{"compound": "In3GaAs2P2", "space_group": "Pmm2", "method": "r2SCAN", "cell volume per atom [Å^3/atom]": 25.6}
{"compound": "LiAg2SbS4", "space_group": "I-4", "system": "-1% uniaxial strain parallel to [110]", "method": "r2SCAN", "remark": "without LO-TO splitting", "maximum zone-center phonon frequency (no LO-TO splitting) [cm^-1]": 364}
{"compound": "VSi2I6", "space_group": "C2/m", "method": "r2SCAN+rVV10", "harmonic mean of the directional hole effective masses [mₑ]": 1.330, "largest atomic spin magnetic moment [μB]": 2.772}
{"compound": "zinc-blende mercury telluride", "method": "Stillinger-Weber (force field)", "cell volume per atom [Å^3/atom]": 33.7, "experiment": "volume = 33.50 Å³/atom (diffraction)"}
{"compound": "Ca4Pd4ZnHg", "space_group": "C2/m", "method": "r2SCAN", "D(E) averaged from about 0.2 eV below to about 0.2 eV above EF [states/eV per atom]": 0.412}
{"compound": "Ca6ZrSe8", "space_group": "Fm-3m", "method": "DSH", "calculated lowest direct band-gap energy E_dir [eV]": 3.233}
{"compound": "Ta2MoPd", "space_group": "Fm-3m", "method": "r2SCAN", "calculated band gap [eV]": 0.00}
{"compound": "CuAl", "space_group": "P4/mmm", "method": "HSE06", "remark": "doubtful: this method may have relaxed the cell to another structure than the given one", "D(E) averaged from about 0.2 eV below to about 0.2 eV above EF [states/eV per atom]": 0.204, "mean Fermi velocity ⟨vF⟩ [10⁵ m/s]": 12.33}
{"compound": "Ta3Cr2MoCo3Pt3", "space_group": "P-1", "method": "PBEsol+DMFT", "largest screened d-shell local moment in the paramagnetic phase [μB]": 1.181, "largest instantaneous d-shell moment m_inst [μB]": 2.318, "mass enhancement m*/m": 1.819}
{"compound": "AgRhS2", "space_group": "P3m1", "method": "RPA@r2SCAN", "heat of formation [eV atom⁻¹]": -0.40}
{"compound": "CdSb2", "space_group": "Pna21", "method": "r2SCAN", "cell volume per atom [Å^3/atom]": 36.0}
{"compound": "2H-tungsten diselenide", "space_group": "P63/mmc", "method": "PBEsol on HSE06 bands + spin-orbit coupling", "remark": "doubtful", "isotropically averaged electron mobility μe at 300 K [cm²/(V s)]": 204.6, "basal-plane component of the electron mobility tensor at 300 K [cm²/(V s)]": 202.1, "mean μe in the strained plane at 300 K [cm²/(V s)]": 202.1, "experiment": "electron mobility = 100 cm²/(V s), electron mobility = 100 cm²/(V s) (2H, in the basal plane, Hall mobility, n-type)"}
{"compound": "TaNb3C2Se4", "space_group": "Cm", "method": "rVV10", "heat of formation [eV atom⁻¹]": -0.76}
{"compound": "CrMn2Pd", "space_group": "Fm-3m", "method": "LDA", "remark": "doubtful", "total magnetic moment per atom [μ_B/atom]": 1.04}
{"compound": "B3N2P", "space_group": "C222", "method": "PET-MAD-S 1.6 (machine-learned potential)", "remark": "without LO-TO splitting", "maximum zone-center phonon frequency (no LO-TO splitting) [cm^-1]": 1121}
{"compound": "LaTaO4", "space_group": "Cmc21", "system": "-1% uniaxial strain along [010]", "method": "HSE06", "calculated lowest direct band-gap energy E_dir [eV]": 4.978}